{"formula": "TaSi", "sg": "Fm-3m, no. 225", "xc": "r²SCAN", "volume per atom [Å^3/atom]": 16.9}
{"formula": "CuFeI4", "sg": "Cm, no. 8", "case": "under biaxial strain of -3% in the (001) plane", "xc": "LDA", "electronic DOS in a window of about ±0.2 eV centered on the Fermi energy [states/eV per atom]": 1.122, "near-EF spin polarization [%]": -34.32, "largest on-site spin moment [μ_B]": 3.208}
{"formula": "2H-SiC", "sg": "P6_3mc, no. 186", "case": "-0.75% [11-20] uniaxial strain", "xc": "GFN1-xTB (tight binding)", "volume per atom [Å^3/atom]": 11.3, "expt.": "unstrained SiC (P63mc): volume 10.34 Å³/atom (diffraction)"}
{"formula": "Mo4SSe7", "sg": "Pm", "xc": "HSE06@PBE", "calculated smallest valence-to-conduction band gap at the same k-point [eV]": 1.439}